Calculated properties

According to r2SCAN+D3(BJ), CuLa2N2 (I4/mmm) has a density of states within about 0.2 eV of the Fermi level of 0.318 states/eV per atom.
According to r2SCAN, zinc-blende GaN (F4̄3m) (at a pressure of 3 GPa) has a shear modulus (Hill average) of 113.3 GPa, a Young's modulus (Hill average) of 287.9 GPa, an elastic constant C11 of 293.9 GPa, an elastic constant C12 of 166.5 GPa and an elastic constant C44 of 166.6 GPa. Experiment gives GaN (F-43m) a Young's modulus of 293 GPa (film, Berkovich nanoindentation), a C12 of 149 GPa (film, 515 nm, 295 K, surface Brillouin scattering) and a C44 of 157.7 GPa (film, 515 nm, 295 K, surface Brillouin scattering). Experiment gives GaN (F-43m) at ambient pressure a C11 of 285 GPa (4.7 K, picosecond acoustics). Experiment gives GaN (P63mc) at ambient pressure a shear modulus of 120 GPa (isotropic average).
According to HSE06, CdZnSi₂P₃As (P1) has a mean electron mass of 0.39 electron masses.
At the r2SCAN+D3(BJ) level, Bi4Sb2S3 (P-3m1) (+2.25% biaxial strain in the (0001) plane, other dimensions held) shows a calculated smallest direct gap of 0.776 eV.
According to WC, Ga₆AuLa (P4/mmm) has a calculated band gap of 0.0 eV.
According to r2SCAN+SOC, rock-salt WC (fixed TiC cell) has a density of states within about 0.2 eV of the Fermi level of 0.501 states/eV per atom.
At the PBEsol level, Y3Au2In (P4/mmm) shows a volume of 23 Å³ per atom.
At the SevenNet-0 (machine-learned potential) level, ZnPt₂ScCa (I4̄m2) shows a bulk modulus of 89 GPa.
At the r2SCAN+D3(BJ) level, ZrHfSe₃Te (P3m1) shows a lowest optical phonon at the zone centre (negative if imaginary) of 21.69 cm⁻¹.
At the WC level, PbRa₂BaF₈ (P4/mmm) shows a hole mass (harmonic mean over directions) of 3.808 m_e.
According to HSE06, SrMgO2 (P4/nmm) has a calculated smallest direct gap of 4.965 eV.
According to r2SCAN, MgScCuTe3 (P21/m) has an energy of formation of -0.9 eV per atom.